Calculated properties

* orthorhombic LiAgCu4Ga2S8 [Amm2], at 10 GPa: optPBE-vdW D(E) averaged from about 0.4 eV below to about 0.4 eV above EF 0.597 states/eV per atom
* cubic La6C2BiSb [Fm-3m]: mBEEF E_f -0.7 eV per atom
* monoclinic Fe2Pd2Ni5 [C2/m], +3% biaxial strain in the (010) plane: r2SCAN meta-GGA mean atomic volume 12 Å3/atom
* orthorhombic Pt2GaSn [Fdd2]: optB88-vdW (remark: doubtful: it includes the strain energy of another functional's geometry) E_f -0.5 eV per atom
* MgCd3O4 [Cmmm], P2/m order: r²SCAN0 calculated bandgap 2.4 eV
* rhombohedral NaScSSe [R3m]: SevenNet-0 (machine-learned potential) c44 18.93 GPa, Poisson's ratio (Voigt–Reuss–Hill average) 0.285, polycrystalline P-wave velocity 4.787 km/s, polycrystalline shear wave velocity 2.626 km/s, elastic Debye temperature θD 311.7 K
* tetragonal SrCu2O2 [I41/amd], +2.25% uniaxial strain along [110]: HSE06 hybrid DFT calculated bandgap 3.2 eV [observed: unstrained SrCu2O2 (tetragonal, I41/amd): optical gap = 3.3 eV (direct, approximate)]
* trigonal ZrSi4C5 [P3m1]: GFN1-xTB (tight binding) (remark: without LO-TO splitting) maximum zone-center phonon frequency (no LO-TO splitting) 830 1/cm
* triclinic C12H12Br2Cl2CuN2 [P-1], +3% biaxial strain in the (001) plane: r²SCAN+D3(BJ) mean atomic volume 12 Å3/atom [observed: unstrained C12H12Br2Cl2CuN2 (P-1): volume = 12.40 Å³/atom (111 K, diffraction)]
* tetragonal CsCoC4O4 [I-4]: DFT (PBEsol) calculated minimum direct band gap 4.020 eV
* rhombohedral GdYP2 [R-3m], +2.4% biaxial strain in the (0001) plane: PBEsol+U net magnetic moment μ 1.8 μ_B/atom
* trigonal CoAu2Sn2 [P3m1]: DFT (PBEsol) bulk modulus B0 114 GPa
* trigonal TiAs2O6F2 [P-3m1], on the lattice of TiP2O6F2: AK13 calculated minimum direct band gap 3.126 eV
* Hf3S4SeTe [P3m1], -0.8% biaxial strain in the (0001) plane: HSE06+D3(BJ) calculated bandgap 0.0 eV
* zinc-blende SiGe [F-43m], +2% uniaxial strain along [001]: Tersoff (force field) mean atomic volume 21 Å3/atom
* rhombohedral HgPtF6 [R-3]: HSE06 hybrid DFT calculated bandgap 3.8 eV
* monoclinic Ag2HgGeSSe3 [Cm]: MS2 (remark: doubtful: it includes the strain energy of another functional's geometry) E_f -0.2 eV per atom
* cubic Ba2PtNiS6 [Fm-3m]: r2SCAN meta-GGA mean atomic volume 21 Å3/atom
* tetragonal Ta2Co2AlP [I-42d]: r2SCAN meta-GGA calculated minimum direct band gap 0.921 eV
* orthorhombic Rh2Ni7 [Fmmm]: r2SCAN meta-GGA lowest zone-centre optic mode frequency (negative when imaginary) 145.5 1/cm
* trigonal Cs2MoI3Br3 [P-3m1], +1% biaxial strain in the (0001) plane: r2SCAN meta-GGA D(E) averaged from about 0.4 eV below to about 0.4 eV above EF 0.486 states/eV per atom, spin polarization near EF 76.46 %, largest atomic spin magnetic moment 1.892 μ_B, strain energy 0.583 meV atom⁻¹, half-trace of the in-plane stress tensor (compression negative) 0.301 GPa
* orthorhombic RbLiAuBr4 [Pmmm]: MACE-MPA-0 (machine-learned potential) mean atomic volume 34 Å3/atom
* Nb5Mo3 [P4/mmm]: SOGGA D(E) averaged from about 0.2 eV below to about 0.2 eV above EF 0.777 states/eV per atom
* tetragonal TiVO4 [I-4m2], on the lattice of TiNbO4: DFT-LDA D(E) averaged from about 0.2 eV below to about 0.2 eV above EF 0.618 states/eV per atom, spin polarization near EF 95.44 %, largest atomic spin magnetic moment 0.976 μ_B